First-principles data

According to r²SCAN+DMFT at 600 K with a fixed double counting, MnCo6Al5 in Cmmm has a DMFT magnetic-ion character of the band-edge states (lesser of the two edge values, 0 if there is no gap or a broad band defines it) of 0.00 %. At the r²SCAN level, the (081) surface of Y4Ni2Zn3 in Cmmm (no spin) shows a surface energy γ of 1.18 J m⁻². At the r²SCAN+U level, Na6Cu9(PO4)8 in P-1 shows a crystallographic density Dx of 3.90 g/cm³ and a formation energy ΔEcp relative to the most competing phases of -6 meV/atom. At the r²SCAN level, Ta3AlC2 MAX phase shows a mean atomic volume of 13.2 Å^3/atom. As measured, Ta3AlC2 (P63/mmc) has a volume of 13.18 Å³/atom (293 K, diffraction). According to r²SCAN, a (10-12)-oriented surface of AlB2-type MgB2 in P6/mmm has a work function Φ of 3.52 eV. According to r²SCAN, Li2CaSiSe4 in I-42m has a crystallographic density Dx of 3.66 g/cm³, a formation energy ΔEcp relative to the most competing phases of 17 meV/atom and a cohesive energy (E_coh) of 3.83 eV/atom. At the r²SCAN level, CaAl2As2O7 in R32 shows a crystallographic density Dx of 3.41 g/cm³, a formation energy ΔEcp relative to the most competing phases of 18 meV/atom and a cohesive energy (E_coh) of 5.41 eV/atom. At the r²SCAN level, LiNb2O5 in Cmcm shows a heat of formation of -2.75 eV/atom.